Computed values

monoclinic ordered In1.75Ga0.25Si2O7 (No. 5) by r²SCANh => calculated energy band gap 4.66 eV
monoclinic Bi7RhSb24Se48 (No. 8) by DFT-HSE06 => calculated energy band gap 0.94 eV
double perovskite Sr2HoTaO6 by DFT-PBEsol (remark: 4f levels left out) => calculated energy band gap 3.90 eV
trigonal CaCd2As2 (No. 164) by DFT-r2SCAN => calculated energy band gap 0.77 eV
monoclinic Cs3GaSe3 (No. 14) by DD-r²SCANH with spin-orbit coupling => calculated energy band gap 4.09 eV
monoclinic CdPbSbP (No. 9) by DFT-HSE06 => calculated energy band gap 0.00 eV
rhombohedral La7Y24SnO48 (No. 148) by DFT-HSE06 => calculated energy band gap 0.97 eV
orthorhombic HoGeSi (No. 63) by DFT (LDA) (remark: 4f levels left out) => calculated energy band gap 0.00 eV
monoclinic TiSn9O20 (No. 12) by TASK => calculated energy band gap 3.08 eV
MgZn2O3 (Immm) by DFT-r2SCAN => calculated energy band gap 2.41 eV [experimental value: MgZn2O3 (alloy, P63mc): band gap = 3.99 eV (film, optical transmission)]
YAu2Al3 (C2/m) by DFT-r2SCAN => calculated energy band gap 0.00 eV
monoclinic lead phosphate (No. 15) by DFT-HSE06 => calculated energy band gap 4.61 eV
trigonal Fe2Co3Ga (No. 164) by DFT-r2SCAN => calculated energy band gap 0.00 eV
CuScW2O8 (P2/c) by DFT-HSE06 => calculated energy band gap 1.90 eV
triclinic NbSe5 (No. 2), NSP calculation by r²SCAN+rVV10 => calculated energy band gap 0.53 eV
orthorhombic LiCu24Al7 (No. 44) by DFT-r2SCAN => calculated energy band gap 0.00 eV
hexagonal Ti2Ge (No. 194) by DFT-r2SCAN => calculated energy band gap 0.00 eV
tetragonal ordered Rb0.25Na0.75Li3GeO4 (No. 87) by DD-r²SCANH with spin-orbit coupling => calculated energy band gap 7.96 eV
orthorhombic ZrTi2O6 (No. 60) by DFT-HSE06 => calculated energy band gap 4.86 eV
brownmillerite barium indate, start: r²SCAN by GW (G0W0 from r²SCAN) => calculated energy band gap 2.57 eV [experimental value: optical gap = 2.94 eV (at an unstated temperature, by diffuse reflectance spectroscopy, on a polycrystal)]
Ti3Zn3N (Fd-3m) by DFT-HSE06 => calculated energy band gap 0.00 eV
monoclinic La24ScTi7O48 (No. 8) by DFT-HSE06 => calculated energy band gap 1.27 eV
monoclinic Ta2Nb3C4 (No. 12) by DFT-r2SCAN => calculated energy band gap 0.00 eV
Nb2Cu2Ga3 (Cmcm) by DFT-r2SCAN => calculated energy band gap 0.00 eV
monoclinic rubidium rhodizonate (No. 12) by DFT-HSE06 => calculated energy band gap 1.42 eV
monoclinic SrCaTbBiO6 (No. 4) by DFT-HSE06 (remark: 4f levels left out) => calculated energy band gap 3.79 eV
tetragonal CsGaBi (No. 129) by r²SCAN+rVV10 => calculated energy band gap 0.00 eV
Ac3AlSe6 (Cmc21) by DFT-HSE06 => calculated energy band gap 2.83 eV
monoclinic Sb3AsTe6 (No. 11) by DFT-HSE06 => calculated energy band gap 0.34 eV
orthorhombic Zn3WN4 (No. 31) by an optimally tuned hybrid with spin-orbit coupling => calculated energy band gap 3.87 eV [experimental value: band gap = 4.0 eV (powder, diffuse reflectance)]
orthorhombic SmMg2Pt (No. 63) by DFT-r2SCAN (remark: 4f levels left out) => calculated energy band gap 0.00 eV
orthorhombic MgZn2S3 (No. 36) by DD-RSH-CAM with spin-orbit coupling => calculated energy band gap 4.58 eV